Calculated properties

[DFT-PBEsol] Hf2TaC3 (P-3m1): D_calc = 13.53 g/cm^3, average nearest-neighbor distance = 2.260 angstrom, a = 3.212 angstrom, unit cell dimension c = 7.886 angstrom, average Ta-site bond length (6 nearest neighbors) = 2.239 angstrom
[DFT-r2SCAN] V2CGe (P63/mmc): D_calc = 6.590 g/cm^3, average nearest-neighbor distance = 2.178 angstrom, a = 3.005 angstrom, unit cell dimension c = 12.02 angstrom, average V-site bond length (3 nearest neighbors) = 2.038 angstrom [measured: density = 6.49 g/cm³ (theoretical density from lattice parameters), a = 3.003, c = 12.256 Å (powder XRD)]
[DFT-PBE] V6AlIn (Pm-3): D_calc = 6.340 g/cm^3, average nearest-neighbor distance = 2.413 angstrom, a = 4.894 angstrom, average V-site bond length (14 nearest neighbors) = 2.845 angstrom
[DFT (LDA)] BaSrTiSnO6 (F-43m), -1.5% biaxial strain parallel to (001): D_calc = 6.584 g/cm^3, average nearest-neighbor distance = 2.100 angstrom, shortest Ba nearest-neighbour distance = 2.768 angstrom, largest Ba–ligand distance in the first coordination shell = 2.803 angstrom, lattice strain perpendicular to the (001) planes = 0.998 %
[DFT-PBEsol] CrNiSe2 (P-3m1): D_calc = 7.173 g/cm^3, average nearest-neighbor distance = 2.488 angstrom, a = 3.595 angstrom, unit cell dimension c = 5.555 angstrom, average Cr-site bond length (8 nearest neighbors) = 2.583 angstrom
[DFT-r2SCAN] ThB6 (Pm-3m), +0.8% biaxial strain parallel to (001): D_calc = 7.006 g/cm^3, average nearest-neighbor distance = 1.832 angstrom, shortest B nearest-neighbour distance = 1.624 angstrom, largest B–ligand distance in the first coordination shell = 1.770 angstrom, lattice strain perpendicular to the (001) planes = -0.117 % [measured: unstrained ThB6 (Pm-3m): density = 6.99 g/cm³ (298 K)]
[DFT-PBE] Ca2Hg2CS (P-6): D_calc = 6.782 g/cm^3, average nearest-neighbor distance = 2.791 angstrom, a = 7.531 angstrom, unit cell dimension c = 7.858 angstrom, average S-site bond length (9 nearest neighbors) = 3.027 angstrom
[DFT-PBE] RuMoN2 (P-3m1): D_calc = 9.377 g/cm^3, average nearest-neighbor distance = 2.161 angstrom, a = 2.892 angstrom, unit cell dimension c = 5.501 angstrom, average Ru-site bond length (6 nearest neighbors) = 2.167 angstrom
[rev-vdW-DF2] BAs (P-6m2): D_calc = 3.884 g/cm^3, average nearest-neighbor distance = 1.956 angstrom, a = 3.388 angstrom, average As-site bond length (3 nearest neighbors) = 1.956 angstrom [measured: BAs (zincblende, F-43m): density = 5.22 g/cm³ (300 K)]
[rev-vdW-DF2] ordered WReS0.5Se3.5 (P3m1): D_calc = 9.155 g/cm^3, average nearest-neighbor distance = 2.516 angstrom, a = 3.286 angstrom, unit cell dimension c = 25.69 angstrom, average Re-site bond length (6 nearest neighbors) = 2.507 angstrom
[DFT-PBEsol] TiCrN (P3m1): D_calc = 5.949 g/cm^3, average nearest-neighbor distance = 1.975 angstrom, a = 2.887 angstrom, unit cell dimension c = 4.403 angstrom, average Cr-site bond length (3 nearest neighbors) = 1.943 angstrom
[DFT-PBE] YScAlN3 (P3m1): D_calc = 4.867 g/cm^3, average nearest-neighbor distance = 2.229 angstrom, a = 3.207 angstrom, unit cell dimension c = 7.771 angstrom, average Al-site bond length (6 nearest neighbors) = 2.166 angstrom
[DFT-PBE] Ti2Ni2InP (R3m): D_calc = 6.311 g/cm^3, average nearest-neighbor distance = 2.383 angstrom, a = 4.028 angstrom, unit cell dimension c = 20.16 angstrom, average In-site bond length (10 nearest neighbors) = 2.776 angstrom
[DFT-PBE] alpha-cristobalite-like CO2: D_calc = 3.124 g/cm^3, average nearest-neighbor distance = 1.376 angstrom, a = 4.072 angstrom, unit cell dimension c = 5.645 angstrom, average C-site bond length (4 nearest neighbors) = 1.403 angstrom [measured: CO2 (solid, Pa-3): density = 1530 kg/m³, or 1.53 g/cm³ (194 K)]
[DFT-PBE] TaMo (Pm-3m): D_calc = 13.65 g/cm^3, average nearest-neighbor distance = 2.797 angstrom, a = 3.230 angstrom, average Ta-site bond length (8 nearest neighbors) = 2.797 angstrom
[DFT-PBEsol] Pb3SSeTe (P3m1): D_calc = 8.210 g/cm^3, average nearest-neighbor distance = 3.036 angstrom, a = 4.346 angstrom, unit cell dimension c = 10.63 angstrom, mean first-shell distance at the Pb site = 3.052 angstrom
[DFT-r2SCAN] InGaO3 (R32): D_calc = 6.929 g/cm^3, average nearest-neighbor distance = 2.026 angstrom, a = 5.268 angstrom, unit cell dimension c = 13.91 angstrom, average O-site bond length (4 nearest neighbors) = 2.101 angstrom
[DFT-PBEsol] Mn3Sn (P6_3/mmc), alternating spin-up and spin-down (0001) planes: D_calc = 8.847 g/cm^3, average nearest-neighbor distance = 2.522 angstrom
[DFT-r2SCAN] CuIn5O8 (F-43m), +0.5% uniaxial strain along [001]: D_calc = 6.771 g/cm^3, average nearest-neighbor distance = 2.127 angstrom, shortest Cu nearest-neighbour distance = 2.102 angstrom, largest Cu–ligand distance in the first coordination shell = 2.102 angstrom, mean lateral strain ε_lat = -0.191 %
[DFT-PBEsol] HfMoTiN3 (P3m1): D_calc = 9.909 g/cm^3, average nearest-neighbor distance = 2.151 angstrom, a = 3.068 angstrom, unit cell dimension c = 7.488 angstrom, average Mo-site bond length (6 nearest neighbors) = 2.176 angstrom
[DFT-PBEsol] Rh2P (Fm-3m): D_calc = 9.544 g/cm^3, average nearest-neighbor distance = 2.374 angstrom, a = 5.483 angstrom, average Rh-site bond length (4 nearest neighbors) = 2.374 angstrom [measured: density = 9.13 g/cm³ (cubic), a = 5.505 Å (diffraction)]
[DFT-PBEsol] HfTiSO (P3m1): D_calc = 8.777 g/cm^3, average nearest-neighbor distance = 2.317 angstrom, a = 3.090 angstrom, unit cell dimension c = 6.277 angstrom, average Ti-site bond length (6 nearest neighbors) = 2.331 angstrom
[DFT-PBE] C15 HfNi2: D_calc = 11.80 g/cm^3, average nearest-neighbor distance = 2.592 angstrom, a = 6.932 angstrom, average Ni-site bond length (6 nearest neighbors) = 2.451 angstrom [measured: a = 6.906 Å (diffraction)]
[DFT-r2SCAN] LuSiGeNbO8 (I-4m2): D_calc = 6.080 g/cm^3, average nearest-neighbor distance = 1.759 angstrom, a = 6.681 angstrom, unit cell dimension c = 6.077 angstrom, average Lu-site bond length (8 nearest neighbors) = 2.273 angstrom